DFT results

Calculations on 4H-SiC in P63mc (+2.4% uniaxial strain along [1-100], other dimensions held) with PBE+D3 yield a calculated smallest direct gap of 3.342 eV. In experiments on unstrained SiC (3C, F-43m), the smallest direct gap is 6.0 eV (298 K).

Calculations on La2ReO5 in P4/n with r²SCAN+D3(BJ) yield a calculated smallest direct gap of 1.162 eV.

Calculations on SiGeN2O in P21 with GLLB-SC yield a calculated smallest direct gap of 6.198 eV.

Calculations on ordered In0.25Ga0.5Al0.25As in Cm (using the InGa2AlP4 cell parameters) with HSE06@PBE yield a calculated smallest direct gap of 1.802 eV.

With PBE0, we obtain for defect chalcopyrite cadmium indium selenide a calculated smallest direct gap of 2.304 eV. As measured, CdIn2Se4 (I-4) has a smallest direct gap of 1.49 eV (β, absorption edge).

With GLLB-SC, we obtain for GeHfO3 in Pm-3m a calculated smallest direct gap of 3.847 eV.

With B3LYP, we obtain for Hg3SeTe2 in I-4m2 (using the Cd3SeTe2 cell parameters) a calculated smallest direct gap of 0.259 eV.

Calculations on wurtzite GaN in P63mc (+2% biaxial strain in the (0001) plane) with GLLB-SC yield a calculated smallest direct gap of 2.568 eV. As measured, unstrained GaN (wurtzite, P63mc) has a band gap of 3.39 eV (298 K).

Calculations on NaScO2 in I41/amd with r²SCAN0 yield a calculated smallest direct gap of 6.462 eV.

With HSE06, we obtain for ordered Ga0.5Al0.5As in P3m1 a calculated smallest direct gap of 1.578 eV.

With PBE, we obtain for CaF2 (calcium fluoride) in Fm-3m a calculated smallest direct gap of 7.353 eV. Experimentally, CaF2 (Fm-3m) has a smallest direct gap of 12.1 eV (far-UV reflectance).

With HSE03, we obtain for a sheet of CdPbO2 (+2% biaxial strain in its plane) a calculated smallest direct gap of 3.824 eV.

Calculations on stibiocolumbite (SbNbO4) (+1% isotropic strain within the (001) plane) with HSE06@PBE yield a calculated smallest direct gap of 4.158 eV. Experiment gives unstrained SbNbO4 (Pna21) a band gap of 3.12 eV (powder).

With r2SCAN, we obtain for Zn2C in Fm-3m (remark: doubtful: the gap is so narrow that the bands may be crossed or inverted) a calculated smallest direct gap of 0.104 eV.

Calculations on Al2TaPO8 in P2 with PBE yield a calculated smallest direct gap of 3.433 eV.

With PBE, we obtain for Ge3SSeTe in Cm a calculated smallest direct gap of 0.607 eV.